First-principles data

Formula	Symmetry	Case	Method	Remark	Result	lab value
AlGe3C3N	Pm	-	r2SCAN	-	directionally averaged hole effective mass (harmonic mean) 0.451 m0; maximum zone-centre vibrational frequency of the computational cell 787.2 cm⁻¹	-
lithium fluoride	I4/mmm, #139	-	rVV10	without LO-TO splitting	highest Γ-point phonon frequency 455 cm⁻¹	LiF (Fm-3m): highest zone-centre phonon = 305.2 cm⁻¹
Mg2Pd3Ga	P-3m1	on the lattice of Mg2Pd3Sn	LDA	-	density of states within about 0.2 eV of the Fermi energy 0.398 states/eV per atom	-
Hf4CN3	Cmmm, #65	-	vdW-DF3-opt1	-	density of states within about 0.2 eV of the Fermi energy 0.256 states/eV per atom	-
Mg3BN3	P4/mmm	+1.5% biaxial strain in the (001) plane	HSE06	-	calculated min. direct gap 1.446 eV; E_strained − E_unstrained 4.126 meV/atom; average in-plane normal stress (+ tensile, − compressive) 4.012 GPa	-
TaSi2	Fddd	-	r2SCAN	without LO-TO splitting	highest Γ-point phonon frequency 438 cm⁻¹	-
ordered MgS0.25Se0.5Te0.25	P-4m2, #115	-	mBEEF	-	CBM effective mass 0.26 m0	-
PbCd3S4 (lead cadmium sulfide)	Cm, #8	lattice fixed to that of PbCd3Se4	HSE06	-	calculated bandgap energy 1.75 eV	-